* Cu2 In1 Sn1 (P$\bar{3}$m1), 75% unlike-species pairs, P$\bar{3}$m1 ordering: PET-OMat-S (machine-learned potential) average volume per atom 19.3 Å³/atom
* N4 Nb1 Ta3 (Imm2), (010)-plane biaxial strain: +0.5%: PET-OMat-S (machine-learned potential) average volume per atom 11.1 Å³/atom
* Co1 Hf1 Si2 Ta1 (I$\bar{4}$m2): SevenNet-0 (machine-learned potential) average volume per atom 15.4 Å³/atom
* CuGaSnSe4 (I-4), -1% biaxial strain in the (001) plane: HSE average volume per atom 25.1 Å³/atom
* Hg1 S2 Te1 Zn2 (P3m1): Stillinger-Weber (force field) average volume per atom 24.1 Å³/atom
* Ag1 Nb5 (Cmmm), +0.8% [001] uniaxial strain: r²SCAN average volume per atom 17.8 Å³/atom
* La2AsN (P4/mmm): MACE-MPA-0+D3(BJ) (machine-learned potential) average volume per atom 23.7 Å³/atom
* Cu6 Y2 Zr1 (P6/mmm): r²SCAN average volume per atom 17.1 Å³/atom
* C8 O4 Se2 (Pnnm), under 0.5 GPa: HSE06+D3 average volume per atom 15.1 Å³/atom; vs experiment: C8 O4 Se2 (Pnnm) at ambient pressure: volume 15.39 Å³/atom (diffraction)
* Ag3 O4 V1 (P$\bar{4}$3m): WC average volume per atom 14.8 Å³/atom; vs experiment: Ag3 O4 V1 (C2/c): volume 14.58 Å³/atom (100 K, diffraction)
* Si2GeC3 (Cm), Cm order with 36% unlike pairs: PET-OMat-S (machine-learned potential) average volume per atom 11.0 Å³/atom
* Cu1 Si1 Sr1 (P6$_3$/mmc): vdW-DF3-opt1 average volume per atom 22.1 Å³/atom
* Al1 Gd3 O1 (P$\bar{4}$m2), under 1.5 GPa: SevenNet-0 (machine-learned potential) average volume per atom 21.8 Å³/atom
* PtNb2Se6 (C2/m), at 2 GPa: r2SCAN+D3(BJ) average volume per atom 21.0 Å³/atom
* fluorite CaF$_2$, +0.5% [111] uniaxial strain: GGA-PBEsol average volume per atom 13.3 Å³/atom; vs experiment: unstrained CaF2 (Fm-3m): volume 13.58 Å³/atom (diffraction)
* Al1 Mo2 Ta1 W2 (I4/mmm): HSE average volume per atom 15.8 Å³/atom
* Co3 Zn1 (Imm2): GGA-PBEsol average volume per atom 10.9 Å³/atom
* Ir1 Pb1 Zr1 (P$\bar{6}$2m): GGA-PBEsol average volume per atom 19.7 Å³/atom
* Co1 Ni1 Ru1 Si6 (P3m1): MACE-MPA-0 (machine-learned potential) average volume per atom 13.8 Å³/atom
* CGeSi3 (C2/m), at 8 GPa: GGA-PBEsol average volume per atom 15.2 Å³/atom
* CrCu3 (I4/mmm): r2SCAN+rVV10 average volume per atom 12.2 Å³/atom
* C1 Ge5 Si4 (Imm2), under 5 GPa: PET-OMat-S (machine-learned potential) average volume per atom 18.6 Å³/atom
* Re3 S4 Se4 Ti1 (P3m1): HSE06+D3(BJ) average volume per atom 18.2 Å³/atom
* O4 Sn1 Zr1 (P$\bar{4}$2$_1$m): r²SCAN average volume per atom 12.5 Å³/atom
* Ti6Bi2P (P-62m): GGA-PBEsol average volume per atom 17.7 Å³/atom
* Lu4SnSiS2 (I-4m2): HSE average volume per atom 23.2 Å³/atom
* Ge1 I3 (R$\bar{3}$): HSE06+D3 average volume per atom 46.7 Å³/atom
* infinite-layer SrCuO2 (P4/mmm): MS-B86bl average volume per atom 13.7 Å³/atom
* CH$_7$P$_7$O$_4$ (Pc), (100)-plane biaxial strain: +2%: rVV10 average volume per atom 15.1 Å³/atom
* Ag1 Br3 Rb1 (I4/m), +2% [100] uniaxial strain: PET-MAD-S 1.6 (machine-learned potential) average volume per atom 31.4 Å³/atom
* 1T-VS$_2$ (P$\bar{3}$m1), under 4.5 GPa: DFT-LDA average volume per atom 14.6 Å³/atom
* Co1 Ir1 Ti2 (R$\bar{3}$m): GGA-PBEsol average volume per atom 13.8 Å³/atom